[RPBE] Li3As (Pm-3m), (111) surface, 9.1 Å film: computed band gap Eg = 0.00 eV
[PBEsol+D3] orthorhombic Ga3P2As(100) surface (Imm2), thickness t = 3.9 Å: valence band maximum below the vacuum level = 5.40 eV
[PBEsol] Cd5ZnSe6 (R3), In substituting for Cd (site 2 of 3), 1 in 10: unit-cell parameter a = 7.396 angstrom, lattice constant c = 20.76 angstrom, mean distance between the dopant and its 4 nearest neighbours = 2.718 angstrom, relative variation of the volume per atom = 1.284 %
[PBE] orthorhombic CaAg(001) surface (Cmcm), thickness t = 7.0 Å: mean nearest-neighbour (NN) spacing = 3.014 angstrom, film thickness measured between the outermost atomic centers = 4.568 angstrom, shortest interatomic distance = 2.897 angstrom
[PBE] trigonal CdZn2S3 (P3m1), arsenic substitutional on sulfur (next to 1 Cd and 3 Zn), As doping level: 3.7% (remark: doubtful: the moment doesn't fit the electron count, so bands are partly filled on this k-mesh): total spin magnetic moment of the cell = 0.502 μB, highest spin moment of any atom = 0.104 μB
[LDA] zinc-blende SiGe (F-43m), (110) surface, 15.7 Å film, hydrogen-capped: E_vac − E_CBM = 3.77 eV
[PW91] chalcopyrite silver thioaluminate(110) surface (I-42d), thickness t = 4.0 Å (remark: doubtful: it includes the strain energy of another functional's geometry): γ_surf = 0.38 J m⁻²
[LDA] wurtzite cadmium(II) telluride(10-10) surface (P63mc), thickness t = 8.1 Å (remark: doubtful: it includes the strain energy of another functional's geometry): γ_surf = 0.30 J m⁻²
[LDA] molybdenum(IV) telluride, bismuth substitutional on molybdenum in a sheet, Bi doping level: 12.5%: WF = 4.89 eV
[PBEsol] tetragonal Ba2HfZrO6 (P4/mmm): computed largest spacing between adjacent energy levels near the Fermi level = 3.228 eV, computed energy gap between occupied and unoccupied states = 3.228 eV
[MACE-MPA-0+D3(BJ) (machine-learned potential)] monoclinic InGaAlN3 (Cm), cadmium substitutional on indium (site 2 of 2), sublattice concentration 1/6: substitution energy E_sub = 1.47 eV
[PET-OMat-S (machine-learned potential)] hexagonal Mo3CrN4(11-20) surface (P-6m2), thickness t = 7.0 Å: γ_surf = 2.08 J m⁻²
[PBEsol] ThCr2Si2-type LaCo2P2: unit-cell parameter a = 3.736 angstrom, lattice constant c = 11.08 angstrom, ρ = 6.844 g/cm^3, mean nearest-neighbour (NN) spacing = 2.377 angstrom, shortest interatomic distance = 2.198 angstrom; vs measured: a = 3.814, c = 11.041 Å (tetragonal layered ThCr2Si2-type, powder, diffraction)
[PBE] hexagonal NbMoS4 (P-6m2), nitrogen substitutional on sulfur (next to 3 Nb), sublattice concentration 1/16 (remark: doubtful: it includes the strain energy of another functional's geometry): substitution energy E_sub = 1.24 eV
[LDA] trigonal TiSnS4 (P-3m1), arsenic substitutional on sulfur (next to 3 Ti), -1.2% biaxial strain in the (0001) plane, 1/16 doping: substitution energy E_sub = 2.01 eV
[WC] tetragonal SrPd2As2(100) surface (P4/nmm), thickness t = 4.5 Å: average DOS within approximately ±0.2 eV of the Fermi level = 0.740 states/eV per atom
[PBEsol] triclinic Hf2ZrNb2S10 (P1), neutral sulfur vacancy (site 4 of 10), 30-atom host supercell: average DOS within approximately ±0.4 eV of the Fermi level = 0.246 states/eV per atom
[PBEsol] tetragonal trimagnesium diarsenide (P42/nmc), neutral arsenic vacancy (site 2 of 3), 40-atom host supercell: average outward displacement of the defect's nearest neighbors = -0.105 angstrom, maximum host-atom displacement Δr_max = 0.370 angstrom
[PBEsol] monoclinic Ti6Si6C11As (Cm), closely spaced impurity pair: defect pairing energy (negative when pairing is favourable) = -0.695 eV
[PBEsol] tetragonal hafnium(IV) oxide(100) surface, thickness t = 5.3 Å: E_vac − E_CBM = 2.14 eV; vs measured: HfO2 (phase not stated): electron affinity 2.5 eV
[r2SCAN] monoclinic MgCd4HgSeS5 (Cm): ρ = 4.929 g/cm^3, mean nearest-neighbour (NN) spacing = 2.523 angstrom, unit-cell parameter a = 15.38 angstrom, b-axis length = 4.185 angstrom, lattice constant c = 9.914 angstrom, lattice parameter β (conventional cell) = 105.2 °
[WC] SnPbSSe, two-dimensional (2D) nanosheet (remark: doubtful: it includes the strain energy of another functional's geometry): ΔHf = -0.41 eV/atom
[PBE] orthorhombic TiW(010) surface (Cmmm), thickness t = 11.4 Å: γ_surf = 2.41 J m⁻²
[LDA] trigonal Cu2InScO4(11-20) surface (P-3m1), thickness t = 4.9 Å: E_vac − E_CBM = 4.13 eV
[rev-vdW-DF2] monoclinic manganese thiophosphate (C2/m) (remark: not the ground state): atomic volume = 20.0 Å³/atom
[PBEsol] Li2Sc2TeSe3 (R3m) (remark: doubtful: the cell and its end members may not have kept one structure): ΔH_mix relative to LiScTe2 (R3m) and LiScSe2 (R3m) = 9.346 meV/atom
[PBEsol] beta-iron tetraphosphide(001) surface, thickness t = 19.2 Å (remark: doubtful): γ_surf = 1.00 J m⁻²
[HSE06] rhombohedral Y3ScO6 (R3), lanthanum substitutional on yttrium (site 2 of 3), sublattice concentration 1/9: computed largest spacing between adjacent energy levels near the Fermi level = 5.948 eV, computed energy gap between occupied and unoccupied states = 5.948 eV
[PBE+D3] In3Al2As4Sb (R3m) (remark: doubtful: it includes the strain energy of another functional's geometry): ΔHf = -0.27 eV/atom
[PBEsol] monoclinic ordered Sn0.25Ge1.75C (Cm), phosphorus substitutional on germanium (site 1 of 7), sublattice concentration 1/21: average DOS within approximately ±0.4 eV of the Fermi level = 0.203 states/eV per atom
[PW91] ε-tantalum(III) nitride(10-10) surface (P-62m), thickness t = 15.1 Å (remark: doubtful: it includes the strain energy of another functional's geometry): γ_surf = 3.41 J m⁻²
[LDA] Al2NAs (P3m1): atomic volume = 15.5 Å³/atom